Calculated properties

DFT (r2SCAN) predicts that AlCu₃ in P6₃/mmc ((101̄0) plane strained biaxially by -1.5%) has an average DOS within approximately ±0.2 eV of the Fermi level of 0.294 states/eV per atom, an energy relative to the unstrained structure of 4.142 meV per atom and an avg. in-plane stress (+ = tension) of -3.842 GPa.
RPA@r2SCAN predicts that Pb₂BaP₂O₈ in R3m has a formation energy per atom of -2.41 eV atom⁻¹.
DFT (r2SCAN) gives WTiAg₂O₆ in R3 (cell parameters taken from Ag₂HfWO₆) a calculated energy band gap of 2.43 eV.
DFT (r2SCAN) gives SrPd5Ge2 in Immm a longest Sr–neighbour distance in the first coordination sphere of 3.981 Å.
DFT (r2SCAN) predicts that Ir₆CrZr in P4/mmm (cell parameters taken from VCrIr₆) has a net spin moment of 0.15 Bohr magnetons per atom.
mBEEF gives ZrPb₂O₂Se₂ in I4/mmm a mh* (harmonic average over directions) of 0.262 m_0.
DFT (r2SCAN) predicts that SnAlLiSc in Pmmm (cell parameters taken from ScAgAlSn) has a polycrystalline shear wave velocity of 3.435 km/s and a ΘD (elastic) of 419.2 K.
OFR2 predicts that BiIn₄ in P3̄m1 (applied [0001]–[112̄0] shear of +3.6%) has an optical reflectivity at a wavelength of 589 nm of 86.23 %, a n(589 nm) of 1.563, an extinction coefficient at 589 nm of 6.232, a n(193 nm) of 0.153 and an extinction coefficient at 193 nm of 1.879.
SG4 gives Ga₂La in P6/mmm ([11̄00] axis strained uniaxially by +1%) a cell volume per atom of 23.2 Å³ per atom. In experiments on unstrained Ga2La (P6/mmm), the volume is 23.71 Å³/atom (diffraction).
hybrid DFT (HSE06) predicts that Sn₆CoMn₅ in Immm has a calculated energy band gap of 0.00 eV.
LDA+U gives Gd₂BaSe₃ in P3̄m1 (remark: not the ground state) a cell volume per atom of 26.1 Å³ per atom.
DFT (r2SCAN) predicts that Cd₂Li₂RbCsTe₄ in C222 has a formation energy per atom of -1.06 eV atom⁻¹.